Q: What does DFT-PBE give for Li3TaS4 (P-43m, #215)?
A: The magnetization M is 0.00 Bohr magnetons per atom.

Q: What does r2SCAN+rVV10 give for zhangpeishanite (barium chloride fluoride)?
A: The volume per atom is 22.9 Å³/atom.
In the lab, it shows a volume of 23.56 Å³/atom (diffraction).

Q: What does DFT-r2SCAN give for CsAlTiO4 (F-43m, #216)?
A: The calculated density is 3.27 g/cm^3 and the E_coh is 5.97 eV atom⁻¹.

Task: estimate the DFT-PBE result for GdPt2Si2 (P4/nmm, #129).
Answer: modulus of elasticity in shear 37.8 GPa and tensile modulus 105 GPa

Task: estimate the r2SCAN+U result for chromium(III) oxide (Cr2O3) (R-3c, #167).
Answer: largest atomic magnetic moment 2.40 Bohr magnetons, μ_0M 0.00 T and ferromagnetic stabilization energy relative to the lowest competing magnetic order -46 meV per magnetic atom
When it is measured, the ordered moment is 2.8 μB (for Cr, 4.2 K).

Task: estimate the DFT-HSE06 result for SbO2F (Pnma, #62).
Answer: calculated direct band gap 3.53 eV

Task: estimate the DFT-r2SCAN result for Na7LiGe2O8 (P1, #1).
Answer: ΔH_f -1.90 eV atom⁻¹

Task: estimate the r2SCAN+rVV10 result for bismuth(III) selenide (Bi2Se3) (Fddd, #70).
Answer: volume per atom 30.7 Å³/atom
As measured, Bi2Se3 (R-3m) has a volume of 28.38 Å³/atom (diffraction).

Q: What does DFT-r2SCAN give for LiLuO2 (R-3m, #166)?
A: The volume per atom is 11.5 Å³/atom.

Q: What does DFT-r2SCAN give for gamma-manganese(III) oxyhydroxide (P2_1/c, #14)?
A: The transport spin polarization for the optimal current direction is 0.0 %, the maximum altermagnetic splitting ΔE_max is 0.00 eV, the mean altermagnetic band splitting is 0.000 eV and the energy of the lowest non-altermagnetic order relative to the lowest altermagnetic order is -47.3 meV per magnetic atom.

Q: What does DFT-r2SCAN give for NaLi2TaO4 (Pmn21)?
A: The calculated bandgap is 5.34 eV.

Task: estimate the DFT-r2SCAN result for VFeCo3B5 (P2_1/m, #11).
Answer: calculated density 7.05 g/cm^3, decomposition energy (negative if stable) 74 meV atom⁻¹, E_coh 5.81 eV atom⁻¹ and DOS at the Fermi level 0.23 per eV per atom

Task: estimate the DFT-HSE06 result for Cs2RbInCl6 (R3, #146).
Answer: calculated direct band gap 5.48 eV

Task: estimate the DFT-HSE06 result for CaGeN2 (I-42d).
Answer: calculated bandgap 4.03 eV

Q: What does r2SCAN+U give for monoclinic tungsten dioxide (P2_1/c, #14)?
A: The largest atomic magnetic moment is 0.70 Bohr magnetons, the μ_0M is 0.00 T and the ferromagnetic stabilization energy relative to the lowest competing magnetic order is -225 meV per magnetic atom.

Q: What does optB86b-vdW give for thallium oxychloride (TlOCl) (P4/nmm, #129)?
A: The volume per atom is 17.4 Å³/atom.